DFT results

ordered Hf0.8Zr0.2Se2 (C2/m) was studied in r²SCAN+D3(BJ) (remark: doubtful), where its direction-averaged hole mass mh (harmonic mean) equals 0.552 m₀. Germanium at the gallium position (Ge_Ga) in chalcopyrite LiGaTe2 (1 of 10 replaced) was studied in DFT (PBEsol), where its net spin magnetization integrated over the cell equals 1 μ_B and its largest atomic spin magnetic moment equals 0.106 μ_B. The (010) surface of SnGe (Imm2) (7.2 Å film, hydrogen-capped) was studied in DFT-LDA, where its ionization potential (IP) equals 4.30 eV. ZrRuN2 (R-3m) was studied in DFT (PBE), where its volume equals 10.7 Å³/atom. NaSbTe2 (11-20) (P3m1) (10.4 Å thick film) was studied in HSE06@PBE (remark: doubtful: the cells may differ in a second way, such as a distortion that only some of them made, so their differences needn't come from the stated change), where its calculated energy band gap equals 1.10 eV. Experiment gives bulk NaSbTe2 (alloy, Fm-3m) a band gap of 0.47 eV. Antimony at the lead position (Sb_Pb) in PbSn2SSe2 (P3m1) (1 of 4 replaced) was studied in DFT (PBEsol), where its calculated energy gap between occupied and unoccupied states equals 0.000 eV. GaAl4As5 (Imm2) was studied in MACE-MPA-0 (machine-learned potential), where its volume equals 23.4 Å³/atom. Within DFT (PBE), the (001) surface of Li2CrO3 (C2/c) (7.0 Å film) is found to have an ionization potential (IP) of 3.87 eV.